Formula, Symmetry, expt., Method, Reuss bulk modulus at 300 K by r2SCAN [GPa]
Ca2AlO4, I4/mmm, -, "r2SCAN, Reuss's bound at 300 K", 133.7
cubic K2Ba2Mg7Ga4F24, "Fd-3m, No. 227", -, "r2SCAN, Reuss's bound at 300 K", 60.1
tetragonal Na5Nd4Si4O16F, "I-4, No. 82", -, "r2SCAN, Reuss's bound at 300 K", 96.7
AlB2-type VB2, "P6/mmm, No. 191", bulk modulus 322 GPa, "r2SCAN, Reuss's bound at 300 K", 279.8
PdTl, P63/mmc, -, "r2SCAN, Reuss's bound at 300 K", 78.2
rhombohedral Lu6MoO12, -, -, "r2SCAN, Reuss's bound at 300 K", 157.7
hexagonal LaCoTeO6, "P6_322, No. 182", -, "r2SCAN, Reuss's bound at 300 K", 149.1
rhombohedral BeGaBO4, "R3, No. 146", -, "r2SCAN, Reuss's bound at 300 K", 196.9
hexagonal GdB2, "P6/mmm, No. 191", -, "r2SCAN, Reuss's bound at 300 K", 146.4
La6IrO12, R-3, -, "r2SCAN, Reuss's bound at 300 K", 124.9
Cu3Zn, Pm-3m, -, "r2SCAN, Reuss's bound at 300 K", 138.3
phenakite (Be2SiO4), -, "bulk modulus 212.8 GPa (phenacite, single crystal, 298 K, adiabatic)", "r2SCAN, Reuss's bound at 300 K", 183.2
monoclinic AlNbO4, -, -, "r2SCAN, Reuss's bound at 300 K", 187.1
Hf2NbAl, Cmcm, -, "r2SCAN, Reuss's bound at 300 K", 123.2
cubic LiTb4Ga6Al6, "Im-3m, No. 229", -, "r2SCAN, Reuss's bound at 300 K", 69.1
trigonal YGeAsO6, "P312, No. 149", -, "r2SCAN, Reuss's bound at 300 K", 172.0
tetragonal UCoC2, "P4/nmm, No. 129", -, "r2SCAN, Reuss's bound at 300 K", 197.6
andalusite (Al2SiO5), -, "bulk modulus 165.9 GPa (andalusite, single crystal, Voigt average from single-crystal constants, Brillouin scattering)", "r2SCAN, Reuss's bound at 300 K", 148.0
tetragonal ThC2, "I4/mmm, No. 139", -, "r2SCAN, Reuss's bound at 300 K", 139.4
orthorhombic Gd3GaO6, "Cmc2_1, No. 36", -, "r2SCAN, Reuss's bound at 300 K", 138.3
cubic Sc7HfIr16Al8, "Fm-3m, No. 225", -, "r2SCAN, Reuss's bound at 300 K", 207.6
PtHfO4, P2/m, -, "r2SCAN, Reuss's bound at 300 K", 220.3
orthorhombic Na3N, "Pnma, No. 62", -, "r2SCAN, Reuss's bound at 300 K", 17.8
wurtsalt ZnZrN2, -, -, "r2SCAN, Reuss's bound at 300 K", 185.5
Mg3MoO6, R3, -, "r2SCAN, Reuss's bound at 300 K", 140.2
alpha-SeO2, -, -, "r2SCAN+rVV10, Reuss's bound at 300 K", 23.5
C14 Laves phase DyMg2, "P6_3/mmc, No. 194", -, "r2SCAN, Reuss's bound at 300 K", 42.9
orthorhombic MgNb2O4, "Pnnm, No. 58", -, "r2SCAN, Reuss's bound at 300 K", 166.4
tetragonal NiGe2O6, "P4_2/mnm, No. 136", -, "r2SCAN, Reuss's bound at 300 K", 234.5
tetragonal ZrGeO4, "I4_1/amd, No. 141", ZrGeO4 (I41/a): bulk modulus 238 GPa, "r2SCAN, Reuss's bound at 300 K", 204.1
C40 NbSi2, "P6_222, No. 180", "bulk modulus 191.5 GPa (single crystal, resonant ultrasound spectroscopy)", "r2SCAN, Reuss's bound at 300 K", 176.4
orthorhombic GaSbO4, "Cmmm, No. 65", -, "r2SCAN, Reuss's bound at 300 K", 189.1